Simulation summary

Ni5Ge (#12); HSE06 (remark: doubtful); V/N: 11.3 Å³/atom
ZnTlAlSe3Te (#1), biaxially strained by -1.5% in the (001) plane; B3LYP; V/N: 29.3 Å³/atom
InGaN2 (#115), at 20 GPa; GFN1-xTB (tight binding); V/N: 12.7 Å³/atom
AgZn2GaSe4 (#121); PBEsol; V/N: 23.3 Å³/atom
AlPd2 (#139); HISS; V/N: 14.3 Å³/atom
hcp Fe (P63/mmc), -1.5% biaxial strain in the (11-20) plane; PBEsol; V/N: 9.6 Å³/atom; vs measured: unstrained Fe (Im-3m): volume = 11.73 Å³/atom (diffraction)
SrCaO4 (#13); r2SCAN; V/N: 13.8 Å³/atom
CdHgTe2 (Pmn21); r²SCAN+D3(BJ); V/N: 34.8 Å³/atom
rubidium lead bromide (RbPbBr3) (#62); PBEsol; V/N: 34.7 Å³/atom
MgHg2Zn3S6 (P3m1); r2SCAN; V/N: 22.1 Å³/atom
Ag3Zn (#194); SevenNet-l3i5 (machine-learned potential); V/N: 17.1 Å³/atom
Fr3HBr2 (#164); r2SCAN; V/N: 46.3 Å³/atom
AuCrO2 (#194); HISS (remark: not the ground state); V/N: 11.9 Å³/atom
Cd2MnI5Cl (Cm), -3% uniaxial strain along [100]; r²SCAN+rVV10; V/N: 33.3 Å³/atom
In4Se3S (#160), at 2 GPa; r²SCAN+D3(BJ); V/N: 27.0 Å³/atom
Nb3CrC4 (Pm-3m); rSCAN; V/N: 11.0 Å³/atom